According to HSE06, on r²SCAN+rVV10's cells, CsYZnTe3 in Cmcm, No. 63 has a HSE06 gap's slope with pressure of -104.9 meV per GPa and a slope of the HSE06 band gap with the logarithm of the volume of 2.27 eV.

At the DD-RSH-CAM with spin-orbit coupling level, rock-salt cesium fluoride in Fm-3m, No. 225 shows a calculated band gap of 10.74 eV. Experimentally, it has a band gap of 9.8 eV (NaCl structure).

At the PBE0 level, CaThF6 in P-6, No. 174 shows a calculated least direct gap of 10.26 eV, a density of 5.32 g/cm³ and an energy above competing phases of 15 meV/atom.

According to r²SCAN+rVV10, chalcopyrite zinc germanium phosphide in I-42d, No. 122 has a formation energy of -0.28 eV per atom. Measurements on it find a formation enthalpy of -96.7 kJ/mol, or -0.251 eV/atom.

According to GGA-PBE, Ca3Cu2O4Br2 in I4/mmm has a formation energy of -1.86 eV per atom.

According to r²SCAN+D4, S2O7I6Cl4 in P1, No. 1 has an energy above competing phases of 27 meV/atom.

At the GGA-PBE level, U2Pt3Si in P63/mmc, No. 194 shows a largest atomic moment of 1.78 μB, a magnetisation of 0.46 T, a size of the spin polarisation at Fermi level of 57 % and a lead of parallel spins over the best other order of 12 meV per magnetic atom.

At the r²SCAN+U level, CaMnO2 in Pmmn, No. 59 shows an energy above competing phases of 19 meV/atom.

At the r²SCAN level, ordered ZnTe0.8S0.2 in R3m, No. 160 shows a density of 5.40 g/cm³, an energy above competing phases of 48 meV/atom and a cohesive energy of 2.54 eV/atom.

At the DD-r²SCANH with spin-orbit coupling level, LuBiO3 in R3c, No. 161 shows an excess of the least direct gap over the band gap by DD-r2SCANH of 0.14 eV.

At the r²SCAN level, Sc3Ni2CuAl3 in P-62m shows a formation energy of -0.58 eV per atom.

At the r²SCAN level, CsPdPb in F-43m shows a formation energy of -0.16 eV per atom.

According to r²SCAN, ScHfRh2 in Fm-3m, No. 225 has a formation energy of -0.99 eV per atom.

According to r²SCAN, potassium ruthenate in Pnma, No. 62 has a magnetic moment of 0.00 μB per atom.

At the GGA-PBE level, LaSnTe in I4/mmm shows a density of 6.74 g/cm³, a cohesive energy of 4.36 eV/atom and a states at Fermi level of 0.78 per eV per atom.

According to r²SCAN+U, Ni2Fe3F10 in C2/m has a magnetic moment of 0.00 μB per atom.

At the HSE level, CsSnBrCl2 in P4/mmm shows a calculated least direct gap of 0.81 eV. As measured, CsSnBrCl2 (alloy, Pm-3m) has a band gap of 2.42 eV (diffuse reflectance).

According to r²SCAN, xenotime YPO4 in I41/amd has a Debye mean of the sound speeds of 4.26 km/s, a highest sound speed in any direction of 9.40 km/s, a lowest sound speed in any direction of 2.03 km/s, an acoustic impedance of a polycrystal of 31.7 MRayl and a least lattice thermal conductivity at 300 K by Cahill's model of 1.28 W/(m K).

According to r²SCAN+rVV10, CsHgCl3 in P3121, No. 152 has a bulk modulus of 17 GPa.

At the HSE level, Cs2HgPdCl6 in I4/mmm, No. 139 shows a magnetic moment of 0.00 μB per atom.

At the HSE level, Ba2LuNbO6 in I4/m, No. 87 shows a volume of 14.7 Å³ per atom.

At the HSE level, CuFeBr4 in P-42c, No. 112 shows a calculated least direct gap of 2.51 eV and a density of 3.38 g/cm³.

According to r²SCAN+rVV10, K3CrTe2 in Ibam, No. 72 has a largest atomic moment of 4.13 μB, a magnetisation of 0.00 T and a lead of parallel spins over the best other order of -131.2 meV per magnetic atom.

According to GGA-PBE, Ta2WNi2B in Cmcm has a density of 14.20 g/cm³, an energy above competing phases of 51 meV/atom, a cohesive energy of 7.14 eV/atom and a states at Fermi level of 0.46 per eV per atom.